compound & symmetry & system & measured & method & transverse acoustic velocity vT in polycrystalline form [km/s] & Debye characteristic temperature from elastic data [K] \\
\hline
B19 AuCd & - & - & - & PBEsol & 1.260 & 161.5 \\
HfTaC2 & P4/mmm & - & - & PBEsol & 3.955 & 576.3 \\
K3NaI4 & Pm-3m & - & - & PET-OMAD-S (machine-learned potential) & 1.358 & 131.3 \\
wurtzite ZnS & - & (0001)-plane biaxial strain: +0.75% & unstrained ZnS (F-43m): transverse speed of sound = 2.78 km/s (from the shear modulus and density); unstrained ZnS (phase not stated): Debye temperature = 325 K (high-temperature limit) & PBEsol & 2.844 & 352.4 \\
RbKTe & F-43m & - & - & LDA & 1.417 & 132.7 \\
MgZnSe2 & R-3m & uniaxially strained by -1.2% along [0001] & - & PBEsol & 2.545 & 316.2 \\
NbMo & Cmme & - & Nb0.5Mo0.5 (alloy, bcc, Im-3m): Debye temperature = 380 K (calorimetric) & vdW-DF & 2.853 & 367.9 \\
TiNbH4 & P4/mmm & - & - & PET-OMAD-S (machine-learned potential) & 2.027 & 353.9 \\
Cu2SiO3 & Cmc21 & - & - & PBEsol & 1.971 & 290.8 \\
KLi3I4 & Pm-3m & - & - & PBE+D3(BJ) & 1.781 & 186.9 \\
InBN2 & P-4m2 & +0.5% biaxial strain in the (001) plane & - & PBEsol & 4.203 & 648.1 \\
CuAu-ordered GaAlAs2 & P-4m2 & - & - & PBEsol & 3.028 & 353.3 \\